First-principles data

Crystal, Symmetry, Case, Functional, Result, experiment
antifluorite Li2S, -, +2.4% biaxial strain in the (111) plane, PBEsol on HSE06 bands+SOC, "μn (directional avg., T = 300 K) 109.1 cm2/V·s; mean electron mobility in the plane of strain at 300 K 107.2 cm2/V·s; mobility of electrons along the normal to the strained plane at T = 300 K 113.1 cm2/V·s", -
zinc-blende AlP, -, "+1% biaxial strain in the (001) plane, other dimensions held", DFT (r2SCAN), computed minimum direct band gap 3.725 eV, "unstrained AlP (F-43m): smallest direct gap = 3.6 eV (298 K, at zone centre)"
alpha-Bi2Mg3, #164, -, DFT-LDA, cell volume per atom 27 Å³ per atom, -
rhombohedral Al4C3, -, +1% biaxial strain in the (0001) plane, MACE-MPA-0 (machine-learned potential), cell volume per atom 12 Å³ per atom, unstrained Al4C3 (R-3m): volume = 11.42 Å³/atom (diffraction)